Calculated properties

Na5Bi4 (space group I4/mmm); r²SCAN+rVV10; calculated band-gap energy 0.00 eV
chalcopyrite LiGaTe2 (space group I-42d); an optimally tuned hybrid with spin-orbit coupling; calculated band-gap energy 2.70 eV [expt.: band gap = 2.31 eV (chalcopyrite)]
RbMgBO$_{3}$ (space group P2$_{1}$3); HSE06 hybrid DFT; calculated band-gap energy 6.28 eV
W$_{4}$Tc (space group I4/m); r2SCAN meta-GGA; calculated band-gap energy 0.00 eV
LuYCu$_{2}$S$_{4}$ (space group P3m1); HSE06 hybrid DFT; calculated band-gap energy 2.31 eV
Cs$_{2}$InAlCl$_{6}$ (space group Fm$\bar{3}$m); HSE06 hybrid DFT; calculated band-gap energy 3.51 eV
double perovskite Ba$_{2}$ScSbO$_{6}$; HSE06 hybrid DFT; calculated band-gap energy 5.46 eV [expt.: band gap = 4.2 eV (powder, diffuse reflectance)]
PdAgAl$_{4}$ (space group P4/mmm); r2SCAN meta-GGA; calculated band-gap energy 0.00 eV
Pb$_{2}$ZnTeO$_{6}$ (space group R$\bar{3}$); r2SCAN meta-GGA; calculated band-gap energy 2.02 eV
CsNaZrTe$_{3}$ (space group Cmcm); HSE06 hybrid DFT; calculated band-gap energy 0.70 eV
SrOsCdH$_{6}$ (space group F$\bar{4}$3m); r2SCAN meta-GGA; calculated band-gap energy 2.97 eV
cubic perovskite LiSrF$_{3}$; HSE06 hybrid DFT; calculated band-gap energy 9.54 eV
CsZnAs (space group Cmce); HSE06 hybrid DFT; calculated band-gap energy 1.49 eV
LiZnSb (space group F$\bar{4}$3m); r2SCAN meta-GGA; calculated band-gap energy 0.83 eV
O1-NiO2 (space group P-3m1); HSE06 hybrid DFT; calculated band-gap energy 2.48 eV
HgSnF6 (space group R-3), start: r²SCAN; GW (G0W0@r²SCAN); calculated band-gap energy 6.20 eV
LiRaF$_{3}$ (space group P6$_{3}$/mmc); HSE06 hybrid DFT; calculated band-gap energy 9.35 eV
B2Co2CuRh2 (space group Cmmm, no. 65); DFT (PBEsol); calculated band-gap energy 0.00 eV
NaGeI3 (space group Cmc21); HSE06 hybrid DFT; calculated band-gap energy 2.54 eV
Zn$_{4}$Se$_{2}$I$_{3}$Br (space group C2); HSE06+D3; calculated band-gap energy 3.08 eV
K$_{2}$TiGeSe$_{4}$ (space group I$\bar{4}$2m); r²SCAN+rVV10; calculated band-gap energy 1.63 eV
ZnIn$_{2}$S$_{4}$ (space group P2$_{1}$/m); HSE06 hybrid DFT; calculated band-gap energy 2.48 eV [expt.: ZnIn2S4 (phase not stated): band gap = 2.6 eV (single crystal, photoelectric measurements)]
PbTa$_{2}$V$_{2}$O$_{11}$ (space group Cm); DD-r²SCANH with spin-orbit coupling; calculated band-gap energy 4.80 eV [expt.: band gap = 2.24 eV (powder, UV-vis diffuse reflectance)]
KAg (space group Fm-3m); HSE06 hybrid DFT; calculated band-gap energy 1.16 eV
BaSr2UN4 (space group Fmm2); r2SCAN meta-GGA; calculated band-gap energy 1.10 eV
LiGa2Al2 (space group I4/mmm); DFT (PBEsol); calculated band-gap energy 0.00 eV
GeSF$_{2}$ (space group I$\bar{4}$m2); HSE06 hybrid DFT; calculated band-gap energy 1.63 eV
CsHgCl$_{3}$ (space group I4/mmm); HSE06 hybrid DFT; calculated band-gap energy 1.35 eV
La$_{2}$SnS$_{4}$ (space group Cc); r²SCAN+rVV10; calculated band-gap energy 1.99 eV
NaYS$_{2}$ (space group R$\bar{3}$m); DD-r²SCANH with spin-orbit coupling; calculated band-gap energy 3.95 eV [expt.: NaYS2 (R-3m): band gap = 4.01 eV (doped, band edge in photoluminescence excitation)]
KLiZn$_{2}$As$_{2}$ (space group P$\bar{3}$m1); HSE06 hybrid DFT; calculated band-gap energy 1.19 eV
Ru$_{2}$CuSb (space group Fm$\bar{3}$m); r²SCAN+rVV10; calculated band-gap energy 0.00 eV